DFT results

Calculations on NiRu₃Mo₂ [P6̄m2] (shear strain of +4.5% between the [112̄0] and [11̄00] directions) with HISS yield a calculated band gap of 0.00 eV.

With rVV10, we obtain for Mg₅Ag [P6̄2m] a calculated band gap of 0.00 eV.

With DFT (LDA), we obtain for PbBrI [P2₁/m] (+2% (100) biaxial strain) a calculated band gap of 2.15 eV.

With optB88-vdW, we obtain for Y2OsAgC [P4/mmm] a calculated band gap of 0.00 eV.

Calculations on ordered LiGaSe₁.₅Te₀.₅ [C2] with DFT-HSE06 yield a calculated band gap of 2.95 eV.

With DFT-HSE06, we obtain for OsK₂O₂BrCl₃ [Fmm2] a calculated band gap of 3.44 eV.

With DFT-HSE06, we obtain for Cs4AuCuAs2 [C2/m] a calculated band gap of 1.60 eV.

Calculations on Sc2Se3 [R-3] with DFT-HSE06 yield a calculated band gap of 1.84 eV. Experiment gives Sc2Se3 (Fddd) a band gap of 2.13 eV.

Calculations on ordered Ti₀.₅Zr₀.₅O₂ [Pmc2₁] (at the lattice parameters of TiGeO₄) with DD-r2SCANH yield a calculated band gap of 5.35 eV. As measured, unstrained Ti0.5Zr0.5O2 (alloy, Pbcn) has a band gap of 3.65 eV (diffuse reflectance at room temperature).

Calculations on Mg3V2O8 [Cmce] (+1.2% uniaxial strain along [001]) with PBE0 yield a calculated band gap of 5.73 eV. When unstrained Mg3V2O8 (Cmce) is measured, the optical gap is 3.85 eV (fundamental absorption boundary, optical absorption).

Calculations on InBNAs [R3m] with DFT-HSE06 yield a calculated band gap of 0.00 eV.

Calculations on Hg2Zn2TeS3 [Cm] with DFT-PBEsol yield a calculated band gap of 0.00 eV.

With DFT (LDA), we obtain for Ir₃Nb [P6₃/mmc] a calculated band gap of 0.00 eV.

Calculations on AlTlLi₂Se₄ [I4̄] with DFT-HSE06 yield a calculated band gap of 2.42 eV.

With r2SCAN+D3(BJ), we obtain for PSeBr [R3m] a calculated band gap of 0.96 eV.

Calculations on Cd₄GeS₅ [I4/mmm] with MS1 yield a calculated band gap of 0.00 eV.

Calculations on AuScMg₂ [F4̄3m] with WC yield a calculated band gap of 0.00 eV.

Calculations on Cs3CuF6 [P-1] (at 2 GPa) with DFT-r2SCAN yield a calculated band gap of 1.99 eV.

Calculations on Al₅PtMoTi [Pmm2] with DFT-HSE06 yield a calculated band gap of 0.00 eV.

With DFT (LDA), we obtain for 1T-HfS₂ [P3̄m1] a calculated band gap of 0.59 eV. As measured, HfS2 (P-3m1) has a band gap of 1.99 eV (1T, CdI2-type, 300 K, optical absorption).

Calculations on Sc3CoAl4 [Im-3m] with PBEsol+SOC yield a calculated band gap of 0.00 eV.

With vdW-DF, we obtain for Mo₂ReS₄SeTe [Cm] a calculated band gap of 0.00 eV.

With AK13, we obtain for ZnPbS₂ [Pmn2₁] (at p = 2 GPa) a calculated band gap of 1.32 eV.

With HSEsol, we obtain for AlRuAs [P4/nmm] (on the lattice of MgRuAs) a calculated band gap of 0.00 eV.